Calculated properties

PBEsol predicts that BaPt (P6<sub>3</sub>/mmc) has a ρ of 9.44 g cm⁻³, a ΔE vs. competing phases of -34 meV per atom and a D(E<sub>F</sub>) of 0.24 per eV per atom.
HSE06 gives SrZn<sub>2</sub>O<sub>3</sub> (Cmc2<sub>1</sub>) a calculated direct gap E<sub>g</sub>^dir of 3.31 eV, a calculated band gap with SOC of 3.31 eV, a ρ of 5.16 g cm⁻³ and a ΔE vs. competing phases of 7 meV per atom.
r2SCAN predicts that the (10-11) surface of PrZn2P2 (P-3m1) has a work function Φ of 3.04 eV.
r2SCAN+rVV10 gives BaAg<sub>2</sub>SiS<sub>4</sub> (I222) a low-frequency dielectric constant of 10.4.
r2SCAN gives ErMoO<sub>4</sub>Br (P-1) a r2SCAN-BTE phonon thermal conductivity at room temperature, maximised over all directions of 1.62 W/m·K.
r2SCAN, harmonic predicts that LiCu<sub>2</sub>Ga<sub>4</sub> (P4/mmm) has a lowest zone-center optical phonon frequency from r2SCAN (imaginary modes shown as negative) of 83 cm⁻¹, a highest optical phonon frequency at the Gamma point calculated with r2SCAN without LO/TO splitting of 389 cm⁻¹, a lowest r2SCAN vibrational frequency among modes that double the unit cell (negative for an imaginary mode) of 48 cm⁻¹, a softest unstable phonon frequency calculated with the r2SCAN functional (negative, or 0 if there is none) of 0 cm⁻¹, a r²SCAN maximum phonon frequency ω<sub>max</sub> of 402 cm⁻¹ and a mean phonon wavenumber at the r²SCAN level of 170 cm⁻¹.
revTPSS predicts that Heusler Cu<sub>2</sub>TiAl has a cell volume per atom of 13.2 Å³/atom. In experiments on it, the volume is 13.66 Å³/atom (diffraction).
r2SCAN gives the IrAsS(010) surface (Pca2<sub>1</sub>) an ionisation energy of 5.59 eV.
r2SCAN gives the (100) surface of Y3Co3Ga8 (Immm) a surface energy of 1.38 J/m2.
Boltzmann equation in PET-MAD, on a structure that the potential relaxed and DFT didn't predicts that Sc<sub>3</sub>Al<sub>5</sub>O<sub>12</sub> (Ia-3d) (temperature: 300) has a mean lattice thermal conductivity κ<sub>L</sub> at room temperature (BTE, machine learning potential) of 6.15 W/m·K, a lattice contribution to the thermal conductivity at room temperature, maximum over all directions (Boltzmann transport, machine-learnt potential) of 6.15 W/m·K, a lowest directional lattice thermal conductivity at room temperature from the Boltzmann transport equation with a machine-learning interatomic potential of 6.15 W/m·K, a ratio of κ<sub>L</sub> along the most conductive direction to that along the least conductive at room temperature (Boltzmann transport, ML interatomic potential) of 1.00, a direction-averaged LTC in the isotopically pure limit at room temperature (MLP-based phonon BTE) of 6.15 W/m·K and a mean frequency-normalised phonon linewidth at room temperature from MLIP-based Boltzmann transport of 2.11 %.
r2SCAN with the gap of HSE06, with independent particles gives Ruddlesden-Popper Ca<sub>3</sub>Ti<sub>2</sub>O<sub>7</sub> a largest principal value of the long-wavelength refractive index n<sub>∞</sub> of 2.12 and a single-oscillator energy E<sub>0</sub> of 7.9 eV.
PBEsol gives Ti<sub>5</sub>Sn<sub>2</sub> (C2/m) a net spin moment of 0.00 μB/atom.